| formula | symmetry | case | functional | remark | result | lab value |
|---|---|---|---|---|---|---|
| Mg4N2ClI | R-3m | - | PBEsol | - | volume 16 A^3/atom | - |
| Pt2HfB2 | I4/mmm, tetragonal | - | HSE06 | - | heat of formation -0.7 eV per atom | - |
| thortveitite (Sc2Si2O7) | C2/m | -1.5% biaxial strain in the (100) plane | r²SCAN+D3(BJ)-ATM | - | static relative permittivity 10 | - |
| Cs2TeO4 (caesium tellurate) | I4/mmm, tetragonal | same cell size and shape as Rb2TeO4 | HSE06 | doubtful: two programs disagree under PBEsol | calculated band gap 3.0 eV | - |
| CdSrBa2S4 | P2/m, monoclinic | - | r2SCAN | - | m_h* (harmonic average over directions) 0.649 m_e | - |
| GaAuLa4 | P4/mmm, tetragonal | - | MACE-MPA-0 (machine-learned potential) | - | Hill-averaged shear modulus G_H 12.25 GPa; modulus of elasticity (Hill average) 33.21 GPa; elastic constant C11 52.89 GPa; elastic constant C12 36.53 GPa; elastic constant C13 32.06 GPa; elastic constant C33 43.35 GPa | - |
| CrAsS4 | C2/m, monoclinic | - | r²SCAN+rVV10 | - | Cr-site bond length averaged over the 6 nearest neighbours 2.373 Å | - |
| TaZrAl | Cmme, orthorhombic | - | LDA | doubtful: it includes the strain energy of another functional's geometry | heat of formation 0.0 eV per atom | - |
| hawleyite (cadmium monosulfide) | - | ε_[111] = +0.75%, uniaxial | GW (G0W0 from HSE06) | - | calculated minimum direct band gap 2.474 eV | unstrained CdS (sphalerite, F-43m): band gap = 2.4 eV |
| Ga2Ni2LaMg | C2/m, monoclinic | - | vdW-DF3-opt2 | - | near-Fermi-level density of states (DOS, window half-width ≈ 0.4 eV) 0.646 states/eV per atom | - |
| Ni6Ru3WMo2 | C2/m, monoclinic | -1.2% (001) biaxial strain | PET-OMat-S (machine-learned potential) | - | lowest ω_opt(Γ) (< 0 if imaginary) 83.44 cm⁻¹ | - |
| In3Ga3Sb2P4 | Cm | -0.8% biaxial strain in the (001) plane | LDA | - | calculated band gap 0.0 eV | - |
| Cu2TiMg | Fm-3m, cubic | - | revTPSS | - | heat of formation -0.1 eV per atom | - |
| Ag3Zn2Sr | P6/mmm, hexagonal | - | r2SCAN | - | volume 20 A^3/atom | - |
| Al3CdLa3Ge2 | P-62m, hexagonal | - | HSE06 | - | calculated band gap 0.0 eV | - |
| AgKO2 | C2/c, monoclinic | +1% (001) biaxial strain | r2SCAN | - | volume 20 A^3/atom | - |
| NbGaF6 | Fm-3m, cubic | - | PBEsol | - | incompressibility 19 GPa | - |
| Mg4Cd2S5O | Cm, monoclinic | - | HSE06 | - | conduction-band effective mass 0.25 m_e | - |
| Zn2Mg3Se5 | I-4m2, tetragonal | ε_[110] = +2%, uniaxial | r2SCAN | - | calculated band gap 2.5 eV | - |
| CoCu2SiS4 | Pc, monoclinic | - | HSE12s | not the ground state | volume 18 A^3/atom | CoCu2SiS4 (I-42m): volume = 17.87 Å³/atom (diffraction) |
| AlW | Pmma, orthorhombic | same cell size and shape as WIr | r2SCAN | - | calculated band gap 0.0 eV | - |
| Li3PSe4 (lithium tetraselenophosphate) | Pmn21, orthorhombic | - | PBEsol | without LO-TO splitting | highest optical phonon frequency at Γ 444 cm⁻¹ | - |
| 1T-chromium ditelluride | P-3m1, trigonal | - | HISS | - | largest on-site spin moment 3.431 Bohr magnetons | - |
| sphalerite-type cadmium(II) selenide | - | - | optB86b-vdW | without LO-TO splitting | highest optical phonon frequency at Γ 163 cm⁻¹ | zone-centre TO phonon = 169 cm⁻¹ (zincblende, 300 K) |
| CuRuMo2 | Cmmm, orthorhombic | same cell size and shape as Ta2RuCu | HSE06 | - | near-Fermi-level density of states (DOS, window half-width ≈ 0.2 eV) 0.728 states/eV per atom; Fermi velocity averaged over the Fermi surface 4.172 10⁵ m/s | - |
| Sn2VTa | I4mm, tetragonal | at 1 GPa | PET-OMAD-S (machine-learned potential) | - | lowest ω_opt(Γ) (< 0 if imaginary) 70.86 cm⁻¹ | - |
| AlBiO2S | P4mm, tetragonal | - | LDA | - | elastic constant C13 71.61 GPa; elastic constant C33 140.8 GPa; elastic constant C44 38.58 GPa; Poisson's ratio (Voigt–Reuss–Hill average) 0.296; longitudinal acoustic velocity (polycrystalline average) 5.410 km s⁻¹; transverse acoustic velocity v_T in polycrystalline form 2.914 km s⁻¹ | - |
| BeCd2Se3 | Cc | - | PBEsol | - | transverse acoustic velocity v_T in polycrystalline form 2.057 km s⁻¹; Debye temperature Θ_D from the average sound velocity 239.2 K | - |
| As2Te5 | Fdd2, orthorhombic | - | LDA | - | volume 34 A^3/atom | - |
| SrRu2O6 | P-31m | - | PET-MAD-S 1.6 (machine-learned potential) | - | volume 14 A^3/atom | - |
| Ag3NbS4 | I-43m | - | PBEsol | - | conduction-band effective mass 0.48 m_e | - |
| Cu2FeCa3O6 | C2/m, monoclinic | - | PBEsol | - | mixing energy relative to CaCuO2 and CaFeO2 in the P4/mmm structure -22.78 meV per atom; Poisson's ratio (Voigt–Reuss–Hill average) 0.288; longitudinal acoustic velocity (polycrystalline average) 6.749 km s⁻¹; transverse acoustic velocity v_T in polycrystalline form 3.684 km s⁻¹; Debye temperature Θ_D from the average sound velocity 541.0 K | - |